formula & space group & functional & remark & V/N [Å³ per atom] & experiment \\
\hline
Cu$_2$Bi$_2$HfO$_4$S$_2$ & Fmmm, No. 69 & PBEsol & - & 14 & - \\
La2Ni2Ga & Cmmm & PBEsol & - & 21 & - \\
intermetallic Sc$_5$Co & C2/m, No. 12 & r²SCAN & - & 22 & - \\
Cd3ZnTe4 & I-42m & PET-OMat-S (machine-learned potential) & - & 35 & - \\
AgInTe2 & Pmn21 & PBEsol & - & 33 & AgInTe2 (I-42d): volume = 33.02 Å³/atom (diffraction) \\
ordered Cd$_{0.8}$Mg$_{0.2}$S$_{0.6}$Te$_{0.4}$ & Cm, No. 8 & r²SCAN & - & 29 & - \\
LaZnPO & P4/nmm, No. 129 & r²SCAN+rVV10 & - & 18 & - \\
intermetallic La$_3$Pd$_4$Ga$_4$ & Immm, No. 71 & r²SCAN & - & 22 & - \\
SnPbGe$_{10}$S$_2$Se$_{10}$ & Cm, No. 8 & PBEsol & doubtful: it relaxed to a cell whose proportions differ from the given one's by over 8% & 22 & - \\
intermetallic BaAg$_2$InSn & Imm2, No. 44 & PET-MAD-S 1.6 (machine-learned potential) & - & 27 & - \\
MgZn$_2$Se$_2$Te & Cm, No. 8 & PBEsol & - & 26 & - \\
Mg$_2$GeSe$_4$ & Fd-3m, No. 227 & CAM-B3LYP & - & 23 & - \\
lead sulfide PbS & P6$_3$/mmc, No. 194 & PBEsol & - & 26 & PbS (Fm-3m): volume = 25.98 Å³/atom (200 K, diffraction) \\
CuSiP$_2$ & I-42d, No. 122 & MS1 & - & 18 & - \\
Au$_8$In$_2$SnPbSb$_4$ & Cmmm, No. 65 & PBEsol & - & 23 & - \\
Sn4S7O & R3m & r²SCAN & - & 22 & - \\
ordered Sr$_{0.5}$Ca$_{1.5}$RhAgN & Fmmm, No. 69 & PBEsol & - & 19 & - \\
ordered Cs$_{0.25}$Li$_{0.75}$NbS$_3$ & Im-3, No. 204 & r²SCAN & - & 20 & - \\
Hf3S2Se2Te2 & C2 & HSE06+D3 & - & 27 & - \\
La4Sn2O & I4/mmm & r²SCAN & - & 30 & - \\
BaGaGeH & P3m1, No. 156 & MACE-MPA-0+D3(BJ) (machine-learned potential) & - & 21 & - \\
intermetallic SrCuGa$_2$Al & I-4m2, No. 119 & r²SCAN+SOC & - & 20 & - \\
AsSBr & P2$_1$/m, No. 11 & BEEF-vdW & - & 28 & - \\
intermetallic CaZn & Pm-3m, No. 221 & PBEsol & - & 24 & - \\